Within DFT-HSE06, Ca2Ti2SnO8 in C2/m (-1.5% uniaxial strain along [001]) is found to have a distance from titanium to the furthest atom in its first coordination sphere of 2.133 Å and a mean strain normal to the load axis of 0.512 %.
delafossite CuAlO2 in R-3m (-2% axial strain in the [0001] direction) was studied in DFT-r2SCAN (remark: doubtful), where its reciprocal of the direction-averaged inverse hole effective mass equals 3.128 m_e. In the lab, unstrained CuAlO2 (delafossite 3R, R-3m) shows a hole mass of 0.6 m_e (single crystal, in the basal plane, 300 K, ARPES).
Within DFT-PBEsol, WCu2Co in R-3m is found to have an average DOS within approximately ±0.2 eV of the Fermi level of 0.846 states/eV per atom, a Fermi-surface average of vF of 3.492 10⁵ m/s, an electron spin polarization in an energy window around EF of -36.23 % and a highest spin magnetic moment among all atomic sites of 1.678 Bohr magnetons.
C9H7P3 in P-1 (-1% biaxial strain in the (001) plane) was studied in HSE06+D3, where its calculated Eg equals 1.91 eV.
Ta2Ni3PdAu2 in I2_12_12_1 was studied in DFT-PBEsol, where its formation energy from the elements equals -0.25 eV/atom.
Within PBEsol+SOC, hexagonal Li3Sb ((0001) biaxial strain, ε∥ = +3.6%, ε⊥ = 0) is found to have a calculated Eg of 0.40 eV. As measured, Li3Sb (hexagonal, P63/mmc) has a band gap of 1.0 eV (n-type photocathode).
Within HISS, Cr3Hf2Ta3C8 in P2/m (+1.5% axial strain in the [001] direction) is found to have a magnetic moment of 0.50 Bohr magnetons per atom.
Cs4IrS4 in C2/m (+3% uniaxial strain along [100], other dimensions held) was studied in DFT-HSE06 (remark: not the ground state), where its magnetic moment equals 0.33 Bohr magnetons per atom.
Zn3STe2 in P3m1 (+1% uniaxial strain along [1-100], other dimensions held) was studied in DFT-HSE06, where its calculated lowest direct band-gap energy E_dir equals 1.184 eV, its reciprocal of the direction-averaged inverse hole effective mass equals 0.334 m_e, its strain energy equals 0.561 meV atom⁻¹ and its longitudinal stress in uniaxial tension (+) or compression (−) equals 0.858 GPa.
gamma-CuTi-type TiAg was studied in DFT-r2SCAN (remark: doubtful), where its Fermi-surface average of vF equals 2.748 10⁵ m/s.
Within DFT-HSE06, Cs2KSnOF5 in I4mm is found to have a calculated Eg of 4.71 eV.
Within DFT-r2SCAN, Cu2ZnGeS4 in Ama2 (under biaxial strain of +1.5% in the (100) plane) is found to have an average volume per atom of 19.1 Å3/atom.
Ge5S7 in C2/m was studied in DFT-r2SCAN (remark: doubtful), where its average DOS within approximately ±0.4 eV of the Fermi level equals 0.164 states/eV per atom.
MgTiZnGa in Pmmm was studied in DFT-PBEsol, where its lattice parameter a equals 3.793 Å, its lattice constant b equals 3.996 Å, its cell length c equals 4.161 Å, its density ρ equals 5.458 g/cm^3 and its nearest-neighbor distance averaged over all atoms equals 2.755 Å.
Within DFT-r2SCAN, Ti7Te in Fm-3m (at 12 GPa) is found to have a calculated Eg of 0.00 eV.
Within r²SCAN+rVV10, C6H12N2PdS4 in P-1 (at 3 GPa) (remark: doubtful) is found to have an electron band mass of 2.88 m_e.
Within SCAN0, BaGa2B2O7 in R32 is found to have a calculated Eg of 6.72 eV.
Within DFT-PBEsol, Ti2Nb2CrN5 in R3m is found to have an average volume per atom of 9.6 Å3/atom.
Within rMS-RPBEl, CuAu-ordered CuInS2 in P-4m2 (-0.5% axial strain in the [110] direction) is found to have an average volume per atom of 21.7 Å3/atom. As measured, unstrained CuInS2 (I-42d) has a volume of 21.04 Å³/atom (diffraction).
Within DFT-PBEsol, Fe in Fm-3m (↑↑↓↓) is found to have a calculated Eg of 0.00 eV. In experiments on Fe (Im-3m), the band gap is 0 eV (a metal, no gap).
TaPt3Se8 in C2/m was studied in rVV10, where its average DOS within approximately ±0.4 eV of the Fermi level equals 0.345 states/eV per atom.
Within DFT-r2SCAN, Ti6MoSb2 in P-62m (remark: doubtful: it includes the strain energy of another functional's geometry) is found to have a formation energy from the elements of -0.31 eV/atom.
SiH4 in C2/c (at 4 GPa) was studied in rev-vdW-DF2, where its median of the optical transition energies equals 8.000 eV.
Within PET-OMat-S (machine-learned potential), Sc5Ag4Al in P4/mmm (under biaxial strain of -0.75% in the (100) plane) is found to have a strain energy of 0.367 meV atom⁻¹ and an average in-plane stress (tensile positive) of -0.383 GPa.
Within DFT-r2SCAN, MoInO4 in P-3m1 is found to have an average volume per atom of 18.1 Å3/atom.
PbMg2Se2Te in Immm was studied in DFT-r2SCAN, where its average volume per atom equals 25.9 Å3/atom.
Within DFT-r2SCAN, HfPd6Al in Amm2 is found to have a density ρ of 11.54 g/cm^3, a nearest-neighbor distance averaged over all atoms of 2.739 Å, a lattice parameter a of 7.827 Å, a lattice constant b of 5.573 Å and a cell length c of 16.70 Å.
Within mBEEF, Hf4CoNi3Si4 in Pm is found to have an average DOS within approximately ±0.4 eV of the Fermi level of 0.519 states/eV per atom.
Within PET-MAD-S 1.6 (machine-learned potential), TiPd in P4/nmm (cell parameters taken from TiAg) is found to have a C44 of 36.05 GPa, a Poisson's ratio (Voigt–Reuss–Hill average) of 0.325, a polycrystalline P-wave velocity of 3.990 km s⁻¹, a transverse acoustic velocity vT in polycrystalline form of 2.032 km s⁻¹ and a θD from the mean sound velocity of 262.5 K.
Within DFT-r2SCAN, Zr2PdSi2 in P4/mbm is found to have a formation energy from the elements of -0.96 eV/atom.
HfRhNiZn in I-4m2 was studied in DFT (LDA) (remark: doubtful: it includes the strain energy of another functional's geometry), where its formation energy from the elements equals -0.61 eV/atom.
Within DFT-r2SCAN, Ca5CrSe6 in C2/m is found to have an average volume per atom of 25.1 Å3/atom.